tetragonal molybdenum diboride (MoB2) in I41/amd, keeping the TaB2 lattice by DFT-LDA → density of states within about 0.2 eV of the Fermi energy 0.467 states/eV per atom
tetragonal MnSnTe4Tl2 in I-42m by DFT (PBEsol) → V/N 30.4 Å³ per atom [observed: volume = 31.72 Å³/atom (175 K, diffraction)]